Calculated properties

At the DFT-r2SCAN level, Pd2BaS4 (P21/m) (biaxial ε_∥ = +1.6%, (001) plane) shows an atomic volume of 22.7 Å³/atom.
At the DFT-r2SCAN level, La2AsBi (P4/mmm) shows an atomic volume of 33.4 Å³/atom.
In the lab, UK2O4 (I4/mmm) shows a volume of 17.62 Å³/atom (diffraction). According to DFT-PBEsol, UK2O4 (I4/mmm) has an atomic volume of 17.5 Å³/atom.
Experiment gives PbSb2O6 (P-31m) at ambient pressure a volume of 14.54 Å³/atom (diffraction). According to MS2, PbSb2O6 (P-31m) (at 5 GPa) has an atomic volume of 13.9 Å³/atom.
As measured, RhV (P4/mmm) at ambient pressure has a volume of 13.58 Å³/atom (diffraction). At the rMS-RPBEl level, L10 RhV (external pressure of 3 GPa) shows an atomic volume of 13.3 Å³/atom.
According to GAM, ordered Mg0.5Cd0.5TlF3 (P4/mmm) has an atomic volume of 16.6 Å³/atom.
According to DFT-PBEsol, monoclinic Pt3Si (biaxial ε_∥ = -1%, (100) plane) has an atomic volume of 14.5 Å³/atom.
According to DFT-PBEsol, Ni5Ru (Amm2) (biaxial ε_∥ = +2.4%, (010) plane) has an atomic volume of 11.3 Å³/atom.
According to MACE-MPA-0 (machine-learned potential), Ge2Si3 (Imma) (-2% biaxial strain in the (010) plane) has an atomic volume of 20.9 Å³/atom.
At the PET-OMat-S (machine-learned potential) level, Mn4NiAl5 (P4/mmm) (+2% biaxial strain in the (100) plane) shows an atomic volume of 13.4 Å³/atom.
According to DFT-r2SCAN, Fe6BSi2 (P-62m) has an atomic volume of 10.7 Å³/atom.
As measured, TiNiO3 (R-3) has a volume of 10.11 Å³/atom (diffraction). At the rigid-ion Morse (force field) level, ilmenite-type TiNiO3 (remark: not the ground state) shows an atomic volume of 10.4 Å³/atom.
At the optPBE-vdW level, Sn2GeTe6 (R-3) shows an atomic volume of 31.3 Å³/atom.
At the r²SCAN+rVV10 level, C6H3F5O3Se (P-1) shows an atomic volume of 11.0 Å³/atom.
As measured, C5H4O3 (P21/c) at ambient pressure has a volume of 9.97 Å³/atom (120 K, diffraction). At the MACE-MPA-0+D3(BJ) (machine-learned potential) level, C5H4O3 (P21/c) (external pressure of 4 GPa) shows an atomic volume of 8.8 Å³/atom.
At the PET-OMAD-S (machine-learned potential) level, AgMgCl3 (P-31m) shows an atomic volume of 22.6 Å³/atom.
At the DFT-HSE06 level, PtTa5 (C2/m) shows an atomic volume of 17.4 Å³/atom.
At the TPSSh level, ordered RbMg0.5Hg0.5F3 (Fm-3m) shows an atomic volume of 16.1 Å³/atom.
At the DFT-r2SCAN level, Ba3SrRh2O9 (P-3m1) (at 3 GPa) shows an atomic volume of 15.1 Å³/atom.
According to SOGGA, Al4Rh4Ir4CdSc3 (P-43m) has an atomic volume of 14.6 Å³/atom.
According to DFT-PBEsol, WNb11 (Immm) has an atomic volume of 17.3 Å³/atom.
At the DFT-PBEsol level, In2SmO4Cl (P4/mmm) shows an atomic volume of 15.5 Å³/atom.
When PuO2 (Fm-3m) is measured, the volume is 13.09 Å³/atom (diffraction). According to DFT-r2SCAN, PuO2 (I41/amd) has an atomic volume of 17.2 Å³/atom.
According to DFT-r2SCAN, Sr4Au3Sb (I4/mmm) (-2% biaxial strain in the (001) plane) has an atomic volume of 28.5 Å³/atom.